With revTPSS, we obtain for Ag₂CaGe₂ (space group I4/mmm, no. 139) (uniaxially strained by -1% along [110]) a D(E) averaged from about 0.2 eV below to about 0.2 eV above EF of 0.296 states/eV per atom.

Calculations on Al₅N₂Sb₂P (space group Cm, no. 8) with HSE06 hybrid DFT (remark: doubtful: it includes the strain energy of another functional's geometry) yield an Al₅N₂P₃–Al₅N₂Sb₃ mixing energy (Imm2 endmembers as reference) of 34.69 meV atom⁻¹.

With sX-LDA, we obtain for GeS (space group P3m1, no. 156) a computed bandgap of 0.41 eV. As measured, GeS (Pnma) has a band gap of 1.8 eV (300 K).

With r2SCAN meta-GGA, we obtain for ordered BaSe₀.₇₅Te₀.₂₅ (space group Pmmm, no. 47) a minimum optical phonon frequency ω_min at the Γ point (imaginary modes negative) of 48.07 cm⁻¹, a directionally averaged lattice thermal conductivity κL at 300 K of 3.982 W/(m K) and an isotopically pure lattice thermal conductivity κ_pure at 300 K, averaged over x, y and z of 4.033 W/(m K).

Calculations on MgGa2Ge (space group P4/mmm) with DFT (PBEsol) yield a unit-cell parameter a of 4.125 Å, a lattice parameter c of 4.232 Å, a mass density of 5.450 g/cc and a nearest-neighbor distance averaged over all atoms of 2.917 Å.

With PET-OMAD-S+D3(BJ) (machine-learned potential), we obtain for Sr₃PBr₃ (space group Pm-3m, no. 221) an atomic volume of 31.5 Å³/atom.

With MACE-MPA-0 (machine-learned potential), we obtain for InGdO₃ (space group R-3c, no. 167) an atomic volume of 13.9 Å³/atom. Experiment gives InGdO3 (P63cm) a volume of 14.27 Å³/atom (273 K, diffraction).

Calculations on ordered Ga₀.₅Al₀.₅P₀.₇₅Sb₀.₂₅ (space group Cm, no. 8) with GFN1-xTB (tight binding) yield a G_Hill of 33.91 GPa, a VRH Young's modulus of 87.43 GPa, a frequency of the highest optical mode at Γ in the computed cell of 422.2 cm⁻¹, a Poisson's ratio from the Hill-averaged bulk and shear moduli of 0.289, an estimated Vickers hardness (empirical correlation) of 5.120 GPa and a vL (polycrystal) of 5.556 km/s.

With r2SCAN meta-GGA, we obtain for MnCd₂O₃ (space group P6₃mc, no. 186) (remark: not the ground state) a D(E) averaged from about 0.4 eV below to about 0.4 eV above EF of 0.096 states/eV per atom and a spin polarisation near the Fermi level of 65.32 %.

Calculations on Ga₂Au₂YSr (space group P-3m1, no. 164) with r2SCAN meta-GGA yield an atomic volume of 22.9 Å³/atom.

Calculations on C₄S₆ (space group P2₁/c, no. 14) with DSH yield a computed lowest direct bandgap of 2.987 eV.

With r2SCAN meta-GGA, we obtain for Al₂Cu₃Co (space group Cmmm, no. 65) a mass density of 6.985 g/cc, a nearest-neighbor distance averaged over all atoms of 2.477 Å, a unit-cell parameter a of 3.765 Å, a unit-cell parameter b of 10.87 Å, a lattice parameter c of 3.526 Å and a mean Co-site bond distance (CN = 12) of 2.542 Å.

With B3PW91, we obtain for cubic perovskite BaSiO3 (space group Pm-3m) (remark: without LO-TO splitting) a highest Γ-point phonon frequency of 536 cm⁻¹.

Calculations on RuPt2AuAl2 (space group P-4m2) with DFT (PBEsol) yield a minimum optical phonon frequency ω_min at the Γ point (imaginary modes negative) of 84.02 cm⁻¹, a phonon-limited basal-plane resistivity at 300 K of 23.65 micro-ohm cm, a phonon-limited resistivity along the c axis at 300 K of 86.36 micro-ohm cm, an electron-phonon coupling constant λ of 0.274 and a 300 K electron mean free path of 6.281 nm.

Calculations on InB₃N₄ (space group P-43m, no. 215) with GFN1-xTB (tight binding) yield an elastic constant C44 of 142.6 GPa, a Poisson's ratio from the Hill-averaged bulk and shear moduli of 0.287, an estimated Vickers hardness (empirical correlation) of 18.67 GPa, a vL (polycrystal) of 8.971 km/s, a transverse wave speed cT in a polycrystalline solid of 4.902 km/s and an elastic Debye temperature θD of 807.1 K.

Calculations on ZrRuFeSn (space group F-43m) with SevenNet-0 (machine-learned potential) yield a formation energy from the elements of -0.36 eV/atom.